{"compound": "Sr2InTaO6", "space_group": "C2/m", "system": "at the lattice parameters of Sr2GaTaO6", "method": "PBEsol", "theoretical band-gap energy [eV]": 4.42, "measured": "unstrained Sr2InTaO6 (P21/c): band gap 3.84 eV (powder, diffuse reflectance)"}
{"compound": "Mg2NbAu3", "space_group": "P4/mmm", "method": "HSE06", "theoretical band-gap energy [eV]": 0.00}
{"compound": "C49-titanium disilicide", "method": "r2SCAN+SOC", "theoretical band-gap energy [eV]": 0.00, "measured": "band gap 0 eV (C49, metallic, no gap)"}
{"compound": "KGaTe2", "space_group": "I-42d", "method": "HISS", "theoretical band-gap energy [eV]": 2.56}
{"compound": "LiF (lithium fluoride)", "space_group": "Fm-3m", "method": "DD-r2SCANH", "theoretical band-gap energy [eV]": 15.55, "measured": "band gap 14.4 eV"}
{"compound": "HfTiO4 (hafnium titanate)", "space_group": "P21/m", "system": "at the lattice parameters of HfSnO4", "method": "DD-r2SCANH", "theoretical band-gap energy [eV]": 4.81, "measured": "HfTiO4 (orthorhombic, Pbcn): optical gap 3.42 eV (nanostructure, nanocrystalline sputtered film, allowed indirect transition, optical transmission)"}
{"compound": "Ga2BN2P", "space_group": "Imm2", "system": "+2% strain along the [001] axis, no transverse cell relaxation", "method": "HSEsol", "theoretical band-gap energy [eV]": 2.00}
{"compound": "In4GaAs3Sb2", "space_group": "R3m", "system": "at a pressure of 1.5 GPa", "method": "HSE06", "theoretical band-gap energy [eV]": 0.00}
{"compound": "Ga5Al3N8", "space_group": "P3m1", "method": "evGW0@PBEsol", "theoretical band-gap energy [eV]": 3.97}
{"compound": "Cd3Zn4Te7", "space_group": "R3m", "method": "HSE06", "theoretical band-gap energy [eV]": 1.66}
{"compound": "KRb3Cl4F4", "space_group": "Amm2", "method": "MS0", "theoretical band-gap energy [eV]": 3.86}
{"compound": "LuCuO2", "space_group": "P63/mmc", "system": "-1.5% biaxial strain in the (10-10) plane, other dimensions held", "method": "HSE06", "theoretical band-gap energy [eV]": 3.94}